First-principles data

[vdW-DF-C09] cubic LaGaO3: atomic volume = 12 Å3/atom [expt.: LaGaO3 (Pnma): volume = 11.78 Å³/atom (diffraction)]
[DFT (PBEsol)] SrGeF6 [R-3m]: atomic volume = 12 Å3/atom
[DFT (r2SCAN)] SrCa3Po4 [Pm-3m]: formation energy from the elements = -1.7 eV per atom
[DFT (PBEsol)] Ga4NAs3 [Cm], [010]–[100] shear strain: +2.25%: average DOS within approximately ±0.2 eV of the Fermi level = 0.061 states/eV per atom, energy difference ΔE with respect to the unstrained lattice = 1.188 meV/atom, shearing stress (τ) = 0.849 GPa
[hybrid DFT (HSE06)] Li7Au2 [P-31m]: formation energy from the elements = -0.3 eV per atom
[MACE-MPA-0+D3(BJ) (machine-learned potential)] Li2ZrBr6 [P-31m]: frequency of the lowest Γ-point optical mode (negative values denote imaginary frequencies) = 69.07 cm⁻¹
[vdW-DF2] Ca2MgSi2S7 [P-42_1m]: lowest photon energy hν with α ≥ 10 μm⁻¹ = 3.944 eV, power reflection coefficient at 589 nm = 16.92 %, refractive index at 589 nm = 2.398, k (589 nm) = 0.000, refractive index at 193 nm = 2.261, k (193 nm) = 1.560
[WC] NbSn2S2Se4 [P3m1]: calculated energy gap = 0.0 eV
[DFT (r2SCAN)] YGe3 [Cmcm], at 4 GPa: calculated energy gap = 0.0 eV
[HSE12] Sn2SeTe, ultrathin sheet: calculated energy gap = 0.8 eV
[DFT (PBEsol)] K2PdS2 [Immm]: atomic volume = 24 Å3/atom
[GFN1-xTB (tight binding)] Ge2Si2C [Imm2], at 8 GPa: calculated energy gap = 0.0 eV
[hybrid DFT (HSE06)] CaZn2O3 [Immm]: transverse wave speed cT in a polycrystalline solid = 3.253 km s⁻¹, θD from the mean sound velocity = 479.4 K
[SCAN+rVV10] VSn2PtS8 [P2/m] (remark: doubtful: it includes the strain energy of another functional's geometry): formation energy from the elements = -0.6 eV per atom
[LMBJ] Ga2S3 [Cm], -0.8% axial strain in the [001] direction: calculated energy gap = 2.6 eV [expt.: unstrained Ga2S3 (α): band gap = 3.42 eV (77 K, transmission and reflectivity)]
[WC] Y2FeO4 [I4/mmm], at 6 GPa: calculated energy gap = 0.0 eV
[MACE-MPA-0 (machine-learned potential)] Ba2ScTaO6 [P4/mmm]: Voigt–Reuss–Hill shear modulus = 90.91 GPa, Hill-averaged Young's modulus = 226.1 GPa, second-order elastic constant C11 = 290.3 GPa, second-order elastic constant C12 = 90.57 GPa, second-order elastic constant C13 = 81.45 GPa, second-order elastic constant C33 = 242.5 GPa
[DFT (r2SCAN)] LaSnSbO6 [P-31c]: CBM effective mass = 0.45 mₑ
[r2SCAN+D3(BJ)] C16H10HgN4S4 [C2], at 2 GPa: calculated energy gap = 2.5 eV
[vdW-DF-cx] Cd4Se3Te [Cm], -1.2% (100) biaxial strain: hole eff. mass (directional harmonic avg.) = 0.181 mₑ, energy difference ΔE with respect to the unstrained lattice = 1.794 meV/atom, ⟨σ∥⟩ (tension positive) = -0.835 GPa
[PET-MAD-S 1.6 (machine-learned potential)] In4BiS3 [I4/mmm]: atomic volume = 25 Å3/atom
[MACE-MPA-0 (machine-learned potential)] In3Ga2Sb2As3 [Cm]: B0 = 47 GPa
[AM05] HfNb2Si3Ge3 [C2] (remark: doubtful: it includes the strain energy of another functional's geometry): formation energy from the elements = -0.6 eV per atom
[DFT-LDA] HfZr3Pb2As2 [P-6m2] (remark: doubtful: it includes the strain energy of another functional's geometry): configurational energy (P3m1 ordering taken as zero) = -0.007 meV/atom